First-principles data

orthorhombic TaMo₃S₈ (#44) (uniaxial strain ∥ [010]: -1%) was studied in r²SCAN+rVV10, where its density of states within about 0.4 eV of the Fermi level equals 0.215 states/eV per atom.
Within LDA, orthorhombic MoAsI (#62) (at 2 gigapascals) is found to have a density of states within about 0.4 eV of the Fermi level of 0.572 states/eV per atom.
Within rVV10, trigonal ordered NbTe₀.₅Se₀.₅ (#156) is found to have a density of states within about 0.4 eV of the Fermi level of 0.903 states/eV per atom.
Within rev-vdW-DF2, hexagonal W₃HfS₈ (#187) (using the W₃VS₈ cell parameters) is found to have a density of states within about 0.4 eV of the Fermi level of 0.128 states/eV per atom.
trigonal TiTaW₂ (#164) was studied in PBEsol, where its density of states within about 0.4 eV of the Fermi level equals 0.998 states/eV per atom.
As measured, HgCr2S4 (Fd-3m) has an ordered moment of 2.7 μB (for Cr, give or take 0.1, at 1.5 K, by neutron diffraction, on a powder). Within PBE, spinel HgCr₂S₄ (under uniaxial strain of +1.5% in the [001] direction, other dimensions fixed) is found to have a density of states within about 0.4 eV of the Fermi level of 0.047 states/eV per atom, a spin polarisation near the Fermi level of 42.29 % and a largest spin moment on one atom of 3.041 μB.
Within PBE, tetragonal Sr₃FeWO₇ (#107) (shear strain of +3.6% between the [001] and [110] directions) (remark: doubtful) is found to have a density of states within about 0.4 eV of the Fermi level of 0.312 states/eV per atom and a spin polarisation near the Fermi level of -47.15 %.
Within LDA, Nb2W2S7Se (P3m1) (+1.5% uniaxial strain along [1-100]) (remark: doubtful) is found to have a density of states within about 0.4 eV of the Fermi level of 0.357 states/eV per atom.
Within PBE, monoclinic AuCu₂Sn₃ (#8) (+0.75% equibiaxial strain in (001)) is found to have a density of states within about 0.4 eV of the Fermi level of 0.383 states/eV per atom, an energy relative to the unstrained cell of 0.720 meV/atom and a mean in-plane stress, positive in tension of 0.776 GPa.
Within optB88-vdW, trigonal ordered Ge₀.₅SiSn₀.₅C (#156) (+2.25% equibiaxial strain in (0001)) (remark: doubtful) is found to have a density of states within about 0.4 eV of the Fermi level of 0.087 states/eV per atom.
Within PBEsol, tetragonal ordered W₀.₅Mo₀.₅Ge₀.₂₅Si₁.₇₅ (#99) (+2.4% equibiaxial strain in (001)) is found to have a density of states within about 0.4 eV of the Fermi level of 0.124 states/eV per atom.
monoclinic ordered In₀.₅Ga₀.₅Se₀.₅Te₀.₅ (#8) was studied in PBEsol, where its density of states within about 0.4 eV of the Fermi level equals 0.404 states/eV per atom.
defect pyrochlore CsW₂O₆ (+2% equibiaxial strain in (001)) was studied in LDA (remark: doubtful: the average over energy may be far from the value at the Fermi level itself, and can even change the other way), where its density of states within about 0.4 eV of the Fermi level equals 0.502 states/eV per atom.
In experiments on Li (Im-3m), the shear modulus is 4.3 GPa (bcc), the Young's modulus is 11.5 GPa (bcc), the C11 is 13.5 GPa (bcc, 298 K), the C12 is 11.28 GPa (single crystal, 300 K) and the C44 is 10.8 GPa (bcc, single crystal, 78 K, adiabatic). bcc Li (b.c.c. input cell) was studied in PW91, where its density of states within about 0.4 eV of the Fermi level equals 0.482 states/eV per atom, its shear modulus (Hill average) equals 4.33 GPa, its Young's modulus (Hill average) equals 11.77 GPa, its elastic constant C11 equals 14.87 GPa, its elastic constant C12 equals 13.32 GPa and its elastic constant C44 equals 11.00 GPa.
Within PBE, monoclinic NbW₃O₈ (#8) (using the NbV₃O₈ cell parameters) (remark: doubtful: a control may not isolate what it is meant to, or may not be quite as described) is found to have a density of states within about 0.4 eV of the Fermi level of 0.396 states/eV per atom.
monoclinic MgHg₂CoO₄ (#8) was studied in optB88-vdW, where its density of states within about 0.4 eV of the Fermi level equals 0.434 states/eV per atom and its largest spin moment on one atom equals 2.386 μB.